| crystal | symmetry | method | remark | result | lab value |
|---|---|---|---|---|---|
| orthorhombic digallium triselenide | Pnma, No. 62 | r²SCAN+rVV10 | - | density 4.835 g cm⁻³; mean nearest-neighbor separation 2.397 angstrom; lattice parameter a 13.69 angstrom; b-axis lattice constant 3.688 angstrom; c-axis length 10.24 angstrom; mean first-shell distance at the Ga site 2.494 angstrom | - |
| orthorhombic ordered Mg0.2Cd0.4Zn0.4Se | Imm2, No. 44 | r²SCAN | - | density 4.991 g cm⁻³; mean nearest-neighbor separation 2.527 angstrom; lattice parameter a 4.160 angstrom; b-axis lattice constant 4.164 angstrom; c-axis length 29.76 angstrom; mean Se-site bond distance (CN = 4) 2.560 angstrom | - |
| Ni2CuAgC8N8 | Amm2 | r²SCAN+D3(BJ) | - | density 2.685 g cm⁻³; mean nearest-neighbor separation 1.310 angstrom; b-axis lattice constant 9.998 angstrom; c-axis length 10.06 angstrom; average distance from Ag to its 4 nearest neighbors 2.061 angstrom | - |
| orthorhombic ordered Hf0.5Ti0.5W3 | Cmmm, No. 65 | GGA-PBEsol | - | density 17.21 g cm⁻³; mean nearest-neighbor separation 2.737 angstrom; lattice parameter a 6.324 angstrom; b-axis lattice constant 9.021 angstrom; c-axis length 4.497 angstrom; mean first-shell distance at the W site 2.837 angstrom | - |
| orthorhombic La4CdNiO4 | Cmmm, No. 65 | r²SCAN | - | density 6.029 g cm⁻³; mean nearest-neighbor separation 2.609 angstrom; lattice parameter a 5.807 angstrom; b-axis lattice constant 12.95 angstrom; c-axis length 5.793 angstrom; average distance from Cd to its 22 nearest neighbors 3.830 angstrom | - |
| cubic Mg4Cu3AgSb4 | P-43m, No. 215 | r²SCAN | - | density 5.949 g cm⁻³; mean nearest-neighbor separation 2.699 angstrom; lattice parameter a 6.269 angstrom; average distance from Ag to its 8 nearest neighbors 2.774 angstrom; average distance from Cu to its 8 nearest neighbors 2.696 angstrom | - |
| trigonal Sn2As2STe4 | P-3m1, No. 164 | r²SCAN+rVV10 | - | density 6.126 g cm⁻³; mean nearest-neighbor separation 2.899 angstrom; lattice parameter a 4.147 angstrom; c-axis length 16.92 angstrom; mean As-site bond distance (CN = 6) 2.928 angstrom | - |
| rhombohedral sodium metagallate | R-3m, No. 166 | HSE | - | density 4.221 g cm⁻³; mean nearest-neighbor separation 2.036 angstrom; lattice parameter a 3.020 angstrom; c-axis length 18.63 angstrom; mean Na-site bond distance (CN = 2) 2.088 angstrom | NaGaO2 (β-NaFeO2 type, Pna21): density = 3.91 g/cm³ |
| monoclinic Cs2BaMg2S4 | C2/m, No. 12 | r²SCAN | - | density 3.367 g cm⁻³; mean nearest-neighbor separation 2.753 angstrom; lattice parameter a 16.93 angstrom; b-axis lattice constant 4.322 angstrom; c-axis length 8.395 angstrom; conventional unit cell angle β 111.4 ° | - |
| Ru2CuZn | P4mm | GGA-PBEsol | - | density 10.67 g cm⁻³; mean nearest-neighbor separation 2.528 angstrom; lattice parameter a 2.741 angstrom; c-axis length 6.858 angstrom; mean Ru-site bond distance (CN = 12) 2.646 angstrom | - |
| monoclinic Pd3PtPb4 | Pm, No. 6 | r²SCAN | - | density 13.04 g cm⁻³; mean nearest-neighbor separation 2.759 angstrom; b-axis lattice constant 4.072 angstrom; conventional unit cell angle β 90.15 °; mean Pb-site bond distance (CN = 6) 2.832 angstrom | - |
| Bi2Sn2O7 | C2/m | HSE | - | density 6.702 g cm⁻³; mean nearest-neighbor separation 2.018 angstrom; lattice parameter a 6.779 angstrom; b-axis lattice constant 10.03 angstrom; c-axis length 5.719 angstrom; conventional unit cell angle β 102.1 ° | - |
| Ge5SSe3Te | I4mm | r²SCAN | - | density 5.386 g cm⁻³; mean nearest-neighbor separation 2.560 angstrom; lattice parameter a 4.022 angstrom; c-axis length 28.96 angstrom; mean Ge-site bond distance (CN = 6) 2.876 angstrom | - |
| orthorhombic ordered Al0.8Ga0.2N | Immm, No. 71 | HSE | - | density 4.883 g cm⁻³; mean nearest-neighbor separation 2.018 angstrom; lattice parameter a 2.876 angstrom; b-axis lattice constant 4.068 angstrom; c-axis length 14.39 angstrom; mean Al-site bond distance (CN = 6) 2.028 angstrom | - |
| orthorhombic Ta3WNi2 | Fmm2, No. 42 | r²SCAN | - | density 15.51 g cm⁻³; mean nearest-neighbor separation 2.531 angstrom; lattice parameter a 4.795 angstrom; b-axis lattice constant 8.717 angstrom; c-axis length 8.649 angstrom; average distance from W to its 15 nearest neighbors 2.957 angstrom | - |
| tetragonal Hg2SiTe4 | I-42m, No. 121 | r²SCAN | - | density 6.429 g cm⁻³; mean nearest-neighbor separation 2.620 angstrom; lattice parameter a 6.513 angstrom; c-axis length 11.44 angstrom; mean Hg-site bond distance (CN = 4) 2.850 angstrom | - |
| cubic Mn3Al | Fm-3m, No. 225 | r²SCAN | not the ground state; doubtful | density 6.053 g cm⁻³; mean nearest-neighbor separation 2.576 angstrom; lattice parameter a 5.948 angstrom; mean Mn-site bond distance (CN = 8) 2.576 angstrom | Mn3Al (Fm-3m): a = 5.79 Å (film, 50 nm, X-ray diffraction) |
| monoclinic ordered Ba2SeBr0.5Cl1.5 | Cm, No. 8 | r²SCAN | - | density 4.210 g cm⁻³; mean nearest-neighbor separation 3.154 angstrom; lattice parameter a 18.60 angstrom; b-axis lattice constant 4.965 angstrom; c-axis length 8.607 angstrom; conventional unit cell angle β 117.6 ° | - |
| cubic Cs2SrMnI6 | Fm-3m, No. 225 | HSE | - | density 4.202 g cm⁻³; mean nearest-neighbor separation 3.229 angstrom; lattice parameter a 12.27 angstrom; average distance from I to its 2 nearest neighbors 3.068 angstrom | - |
| FeRu3Ga12 | Amm2 | HSE | - | density 7.299 g cm⁻³; mean nearest-neighbor separation 2.416 angstrom; lattice parameter a 6.645 angstrom; b-axis lattice constant 9.035 angstrom; c-axis length 9.062 angstrom; average distance from Fe to its 9 nearest neighbors 2.478 angstrom | - |
| hexagonal hafnium disulphide | P63mc, No. 186 | r²SCAN+D3(BJ) | - | density 5.939 g cm⁻³; mean nearest-neighbor separation 2.540 angstrom; lattice parameter a 3.631 angstrom; c-axis length 11.88 angstrom; mean Hf-site bond distance (CN = 6) 2.541 angstrom | HfS2 (P-3m1): density = 6.03 g/cm³ |
| tetragonal HfNb3Zn4 | I4/mmm, No. 139 | r²SCAN | - | density 9.156 g cm⁻³; mean nearest-neighbor separation 2.832 angstrom; lattice parameter a 5.750 angstrom; c-axis length 7.885 angstrom; mean Nb-site bond distance (CN = 12) 2.846 angstrom | - |
| monoclinic gadolinium(III) oxide | C2/m, No. 12 | GGA-PBEsol | - | density 8.518 g cm⁻³; mean nearest-neighbor separation 2.258 angstrom; lattice parameter a 14.00 angstrom; b-axis lattice constant 3.541 angstrom; c-axis length 8.689 angstrom; conventional unit cell angle β 100.1 ° | density = 8.298 g/cm³ (monoclinic), a = 14.06, b = 3.572, c = 8.75 Å (powder X-ray diffraction, on the paper's own axes) |
| trigonal ordered GeS0.4Se1.2Te0.4 | P3m1, No. 156 | rVV10 | - | density 5.293 g cm⁻³; mean nearest-neighbor separation 2.654 angstrom; lattice parameter a 3.642 angstrom; c-axis length 31.58 angstrom; mean first-shell distance at the Ge site 2.646 angstrom | - |